DFT results

formula, symmetry, case, observed, functional, remark, result
hexagonal Ti2Cr2AlN3, P63mc, -, -, MACE-MPA-0 (machine-learned potential), -, GH 107.4 GPa; Young's modulus (Voigt–Reuss–Hill average) 271.3 GPa; second-order elastic constant C11 308.4 GPa; second-order elastic constant C12 111.7 GPa; second-order elastic constant C13 132.8 GPa; second-order elastic constant C33 356.6 GPa
PbSnCO, P3m1, -, -, rev-vdW-DF2, -, cell volume per atom 19.2 A^3/atom
tetragonal TiMoIr3Co3, P-4m2, "ε_biax = +2% in the (001) plane, all other strains zero", -, PW91, -, density of states within about 0.2 eV of the Fermi energy 0.712 states/eV per atom
L12 Cu3Au, -, -, -, PBEsol, -, lowest zone-center optical phonon frequency (negative if imaginary) 135.5 cm^-1
rhombohedral ordered CdS0.2Se0.8, R3m, +1% (001) biaxial strain, -, MACE-MPA-0 (machine-learned potential), -, cell volume per atom 29.8 A^3/atom
θ-Al2O3, -, +0.8% (001) biaxial strain, -, PBEsol, -, longest O–X distance (X = first-shell neighbor) 2.015 Å; εzz (z normal to the (001) plane) -0.421 %
orthorhombic BaSnO3, Cmmm, in the unit cell of PbSnO3, -, PBE, -, mean distance to the closest neighbouring atom 2.247 Å; average Ba-site bond length (5 nearest neighbors) 2.934 Å
rhombohedral BaTiO3, -, under uniaxial strain of -1.5% in the [0001] direction, unstrained BaTiO3 (R3m): volume 12.83 Å³/atom (diffraction), rigid-ion Morse (force field), doubtful, cell volume per atom 12.7 A^3/atom
alpha-CsPbI3, Pm-3m, -, -, PBE, -, calculated lowest direct band-gap energy E_dir 1.481 eV
tetragonal Ba2CaTeO6, I4/m, -, -, rVV10, -, calculated band gap 2.97 eV
Ga2Al3SbAs4, I-4m2, -, -, GFN1-xTB (tight binding), -, lowest zone-center optical phonon frequency (negative if imaginary) -27.08 cm^-1
cubic ZnRh2O4, Fd-3m, -, volume 11.12 Å³/atom (diffraction), PBEsol, -, cell volume per atom 11.0 A^3/atom